Simulation summary

At the DFT (PBEsol) level, Bi2ScAlO6 (P4/mmm, tetragonal) (at 2 GPa) shows a calculated smallest direct gap of 0.978 eV.

At the HSE06@PBE level, AgBiO2 (C2/c) (on the lattice of KBiO2) shows a calculated smallest direct gap of 2.199 eV.

At the mBJ level, In5AlN6 (P-4m2) (+1.5% biaxial strain in the (001) plane) shows a calculated smallest direct gap of 0.961 eV.

According to DFT (PBE), PbSi5C6 (P3m1) has a calculated smallest direct gap of 1.017 eV.

At the HSE06@PBE level, CdZnBr4 (P2/m, monoclinic) shows a calculated smallest direct gap of 4.070 eV.

According to GW (G₀W₀@PBE), MgSiN2 (P3m1) has a calculated smallest direct gap of 3.170 eV. Experimentally, MgSiN2 (Pna21) has a smallest direct gap of 6.35 eV (film, optical transmittance).

At the MS2 level, HfTiO4 (P4/mmm, tetragonal) (on the lattice of HfZrO4) shows a calculated smallest direct gap of 1.729 eV.

At the DFT (PBEsol) level, Mg3CdO4 (Pm-3m, cubic) (+2% biaxial strain in the (001) plane) shows a calculated smallest direct gap of 2.789 eV.

At the DFT (PBEsol) level, SnGeO4 (Cmmm) (+1% biaxial strain in the (001) plane) shows a calculated smallest direct gap of 0.501 eV.

At the DFT (PBEsol) level, ZrSi2GeO8 (P-1, triclinic) shows a calculated smallest direct gap of 2.530 eV.

According to r2SCAN meta-GGA, rutile-type SiO2 has a calculated smallest direct gap of 6.273 eV. As measured, SiO2 (P42/mnm) has an optical gap of 8.75 eV (single crystal, 290 K, optical absorption threshold).

According to HSE06@PBE, Sr2AlTaO6 (P4/mmm, tetragonal) (+2% biaxial strain in the (001) plane) has a calculated smallest direct gap of 3.469 eV.